DFT results

- Mo1 Re1 S4 Se4 W2, freestanding sheet: r2SCAN meta-GGA largest local spin magnetic moment μ_spin 0.524 μB
- Fe2 O14 P4 Sr1 (#2): DFT (PBE) (remark: not the ground state) largest local spin magnetic moment μ_spin 3.835 μB
- rutile manganese difluoride (#136): MS2 largest local spin magnetic moment μ_spin 4.590 μB [lab value: ordered moment 5.12 μB (for Mn, neutron powder diffraction)]
- In2GaAlP4 (R3m), neutral P-on-Ga antisite, 32-atom cell: DFT-LDA largest local spin magnetic moment μ_spin 0.019 μB
- Cl4 Fe3 In1 O4, freestanding sheet: r2SCAN meta-GGA (remark: not the ground state) largest local spin magnetic moment μ_spin 3.854 μB
- Cr2S3 (R-3): SCAN largest local spin magnetic moment μ_spin 2.752 μB [lab value: ordered moment 1.72 μB (β, for Cr, 4.2 K, Cr I site)]
- C40 chromium disilicide (#180), (0001)-oriented surface, 4.2 Å slab: r2SCAN meta-GGA largest local spin magnetic moment μ_spin 2.108 μB
- MnO (manganese monoxide) (#166): AM05 largest local spin magnetic moment μ_spin 4.029 μB [lab value: ordered moment 4.45 μB (AF rB1 (rhombohedrally distorted B1), for Mn)]
- CsCl-type CoSi (Pm-3m), Ni substituting for Co, 1 in 16: r2SCAN meta-GGA largest local spin magnetic moment μ_spin 0.997 μB
- B2 CoFe (#221): PW91 largest local spin magnetic moment μ_spin 2.683 μB [lab value: ordered moment 3.05 μB (ordered CsCl type, for Fe, approximate)]
- NiPS3 (nickel thiophosphate) (#12): rev-vdW-DF2 largest local spin magnetic moment μ_spin 1.036 μB [lab value: ordered moment 1.05 μB (monoclinic layered honeycomb, for Ni, quoted from earlier experiment)]
- MgCr2O4 (magnesium chromite) (#141): r2SCAN meta-GGA largest local spin magnetic moment μ_spin 2.834 μB [lab value: ordered moment 2.08 μB (for Cr, neutron diffraction)]
- Mn1 Pt1 S1 Se3, freestanding sheet: DFT (PBE) largest local spin magnetic moment μ_spin 3.023 μB, E_mix (reference: MnPtS4 and MnPtSe4 sheets of the same type) 0.995 meV per atom
- AgIr (P4/mmm): DFT-LDA (remark: doubtful) largest local spin magnetic moment μ_spin 0.000 μB
- NaV3O8 (sodium trivanadate) (#11), neutral O vacancy defect (site 6 of 8), 48-site supercell: DFT (PBEsol) (remark: doubtful) largest local spin magnetic moment μ_spin 0.615 μB
- tolbachite (cupric chloride), freestanding sheet, 3 layers thick: PBE+D4 largest local spin magnetic moment μ_spin 0.526 μB